In8PAs7 (I-42m, tetragonal), (110) plane strained biaxially by -0.75% by DFT (PBEsol) => volume 27.6 Å³/atom
BeZnSeTe (P3m1), +0.75% biaxial strain in the (0001) plane by DFT (PBE) (remark: without LO-TO splitting) => ω_max(Γ) 489 cm^-1
Ba3ZrSn2O9 (P4/mmm, tetragonal) by DFT (PBEsol) (remark: without LO-TO splitting) => ω_max(Γ) 714 cm^-1
Mg3Zn5O8 (Pm, monoclinic), Pm ordering, 42% unlike pairs by optB88-vdW => volume 12.2 Å³/atom
CaCl2 (Fm-3m, cubic), [110], [001] shear strain component = +3.38% by DFT (PBEsol) (remark: without LO-TO splitting) => ω_max(Γ) 195 cm^-1
Sb2SeTe2, nanosheet, +1.5% uniaxial strain along the shortest lattice vector by r²SCAN+D3(BJ) (remark: doubtful) => ionisation energy 5.13 eV
δ-AuSn (P63/mmc) by DFT (PBEsol) => N(E) within ~0.2 eV of E_F 0.329 states/eV per atom, average v_F 11.50 10⁵ m/s
Ba4FeTaO8 (Cmmm, orthorhombic) by PBE+U => total magnetic moment per atom 0.00 Bohr magnetons per atom
ZrGeO4 (I-4m2, tetragonal) by DFT (PBEsol) => softest optical mode frequency at q = 0 (negative if unstable) 153.3 cm^-1, orientationally averaged electronic relative permittivity ε_r,∞ 4.422, mean long-wavelength refractive index 2.103, birefringence n_∥ − n_⊥ relative to the optic axis 0.021
Ga2PSb (P-4m2) by DFT (PBEsol) => ΔE_f -0.19 eV atom⁻¹
MgGeN2 (P3m1) by r2SCAN meta-GGA (remark: doubtful) => total (electronic + ionic) dielectric constant 10.2
Rb2NiTe2 (Immm, orthorhombic) by RPBE => theoretical band gap 0.42 eV
ScInN2 (R-3m, rhombohedral), uniaxial strain ∥ [0001]: +1.5% by DFT (PBEsol) => volume 12.1 Å³/atom
Mg3Ir (P63/mmc, hexagonal) by r2SCAN meta-GGA => N(E) within ~0.2 eV of E_F 0.303 states/eV per atom
Al3PAs2 (I-4m2, tetragonal) by DFT (PBE) => length of lattice vector a 4.000 angstrom, c-axis lattice parameter 16.94 angstrom, density 3.208 g/cc, mean nearest-neighbor separation 2.438 angstrom
Li2LaCd (Fm-3m) by MACE-MPA-0 (machine-learned potential) => softest optical mode frequency at q = 0 (negative if unstable) 70.83 cm^-1
Mo2Se3Te (P3m1, trigonal) by HSE06@PBE => theoretical E_g^dir 1.438 eV; vs measured: Mo2Se3Te (alloy, P63/mmc): optical gap 1.42 eV (1 layer, photoluminescence peak)
HfSi5N8 (I-4) by DFT (PBEsol) => softest optical mode frequency at q = 0 (negative if unstable) 48.62 cm^-1, orientationally averaged electronic relative permittivity ε_r,∞ 5.313, mean long-wavelength refractive index 2.305, birefringence n_∥ − n_⊥ relative to the optic axis 0.023
wurtzite HgS (P63mc) by CHGNet 0.3.0+D3(BJ) (machine-learned potential) => softest optical mode frequency at q = 0 (negative if unstable) 29.17 cm^-1
anhydrite (CaSO4) (Cmcm, orthorhombic), (100) plane strained biaxially by +0.5% by HSE06@PBE => theoretical E_g^dir 8.564 eV
ZrSnSSe3 (P3m1, trigonal), (0001) plane strained biaxially by -1% by PBE+D3(BJ) => strain energy 2.178 meV per atom, ⟨σ_∥⟩ (tension positive) -1.419 GPa
HfMo (Pm-3m), on the lattice of TiMo by PET-OMat-S (machine-learned potential) (remark: without LO-TO splitting) => ω_max(Γ) 219 cm^-1
ZrSi5N8 (I-4, tetragonal) by GFN1-xTB (tight binding) => polycrystalline shear modulus in the Voigt-Reuss-Hill approximation 59.39 GPa, E_VRH 161.7 GPa, elastic constant C11 249.5 GPa, elastic constant C12 183.8 GPa, elastic constant C13 160.9 GPa
VPtSSe3 (P3m1, trigonal) by PBE+D3(BJ) => total magnetic moment per atom 0.21 Bohr magnetons per atom
Ti2SiGe (Pmma, orthorhombic) by PET-MAD-S 1.6 (machine-learned potential) (remark: doubtful: it relaxed to a cell whose proportions differ from the given one's by over 8%; without LO-TO splitting) => ω_max(Γ) 412 cm^-1
LaYAl2O6 (P4/mmm, tetragonal), at p = 2.5 GPa by HSE06@PBE => theoretical E_g^dir 5.332 eV
LaYTa2O8 (P2, monoclinic), (010) plane strained biaxially by -2% by DFT (PBEsol) => volume 12.6 Å³/atom
Fe11Ni (P-6m2, hexagonal) by PET-OMat-S (machine-learned potential) => ΔE_f 0.06 eV atom⁻¹
InAlO3 (R3m, rhombohedral) by SevenNet-l3i5+D3(BJ) (machine-learned potential) => ΔE_f -2.34 eV atom⁻¹
TaNbP2 (Imm2) by SevenNet-l3i5+D3(BJ) (machine-learned potential) => compression modulus 198 GPa
cubic InN by DFT (PBEsol) => empirically predicted hardness H_V 7.981 GPa, longitudinal sound velocity v_l (polycrystalline) 5.455 km s⁻¹, isotropic aggregate V_S 2.760 km s⁻¹, θ_D from elastic constants 370.1 K; vs measured: InN (P63mc): Vickers hardness 11.2 GPa; InN (wurtzite, P63mc): Debye temperature 660 K (calorimetric, calorimetry)
MnCo4Ni3 (P-4m2, tetragonal), uniaxial strain ∥ [001]: -2% by DFT (PBEsol) => total magnetic moment per atom 1.43 Bohr magnetons per atom